DFT results

formula; symmetry; method; r2SCAN band gap without spin-orbit coupling [eV]; measured
monoclinic Rb2H2Se; C2/c; r2SCAN; 3.60; -
CsRb2MgCl5; Immm; r2SCAN; 5.43; -
monoclinic LiCa2ReN4; P21/m; r2SCAN; 2.05; -
C4H10NO5P; P-1; r2SCAN; 6.56; -
monoclinic SiSe2; P21/c; r2SCAN; 2.56; SiSe2 (phase not stated): band gap 2.4 eV
orthorhombic PdS2O5; Cmcm; r2SCAN; 0.89; -
orthorhombic GaTeI; Pmn21; r2SCAN; 1.78; -
CaB2S4; Cccm; r2SCAN; 2.50; -
monoclinic PNH2F2; P21/c; r2SCAN; 4.81; -
Zn3P2S8; P-3m1; r2SCAN; 2.17; Zn3P2S8 (P-4n2): band gap 3.12 eV (optical)
RaSc2F8; C2; r2SCAN; 7.11; -
orthorhombic Y2O2Te; Fddd; r2SCAN; 2.02; -